{"compound": "CuBi2InSe5", "space_group": "#156", "method": "PBE", "remark": "doubtful: it includes the strain energy of another functional's geometry", "formation energy per atom [eV atom⁻¹]": -0.32}
{"compound": "ZrVN2", "space_group": "#187", "method": "MACE-MPA-0 (machine-learned potential)", "remark": "without LO-TO splitting", "top zone-centre optical mode [cm⁻¹]": 552}
{"compound": "RuCu", "space_group": "#187", "method": "PET-OMat-S (machine-learned potential)", "volume [A^3/atom]": 13.1}
{"compound": "elpasolite Cs2LiYCl6", "space_group": "#225", "method": "PET-OMat-S (machine-learned potential)", "volume [A^3/atom]": 29.9, "measured": "volume = 28.82 Å³/atom (diffraction)"}
{"compound": "CoPdNi2", "space_group": "#12", "method": "PBE", "lattice parameter a [Å]": 8.478, "lattice parameter b [Å]": 2.601, "lattice parameter c [Å]": 4.480, "calculated density [g/cm³]": 9.668, "average nearest-neighbor distance [Å]": 2.514, "β angle of the conventional unit cell [°]": 100.5}
{"compound": "Ge7Si", "space_group": "#146", "system": "+1.5% shear strain between [0001] and [1-100]", "method": "Tersoff (force field)", "total energy per atom referenced to zero strain [meV/atom]": 0.561, "tangential stress [GPa]": 0.576}
{"compound": "VN", "space_group": "#186", "method": "LDA", "DOS within ~0.2 eV of E_F [states/eV per atom]": 0.507, "⟨v_F⟩ [10⁵ m/s]": 2.185}
{"compound": "SrCaZr2O6", "space_group": "#99", "method": "rigid-ion Morse (force field)", "remark": "doubtful", "lowest optical phonon frequency at Γ (imaginary shown as negative) [cm⁻¹]": -84.71}
{"compound": "stannite Cu2ZnGeS4", "space_group": "I-42m", "method": "PBEsol", "volume [A^3/atom]": 18.3}
{"compound": "MgIn3", "space_group": "#139", "method": "LDA", "formation energy per atom [eV atom⁻¹]": -0.05}
{"compound": "Hg2V2OF6", "space_group": "#141", "method": "r2SCAN", "net magnetic moment μ [Bohr magnetons per atom]": 0.00}
{"compound": "LiLa2ZnTl2", "space_group": "#187", "method": "MACE-MPA-0 (machine-learned potential)", "compression modulus [GPa]": 37}
{"compound": "PbBi2Se4", "system": "two-dimensional structure, +1% uniaxial strain in its plane, at right angles to a shortest lattice vector", "method": "HSE06@PBE", "calculated minimum vertical band gap [eV]": 1.538}
{"compound": "hexagonal CsMgCl3", "space_group": "#194", "system": "+1% biaxial strain in the (0001) plane", "method": "PBEsol+D3(BJ)", "volume [A^3/atom]": 26.3}
{"compound": "WMoSeTe2S", "space_group": "#156", "system": "+1.5% biaxial strain in the (0001) plane", "method": "HSE06", "calculated E_g [eV]": 0.71}
{"compound": "GaVC2", "space_group": "#160", "method": "LDA", "calculated minimum vertical band gap [eV]": 1.294}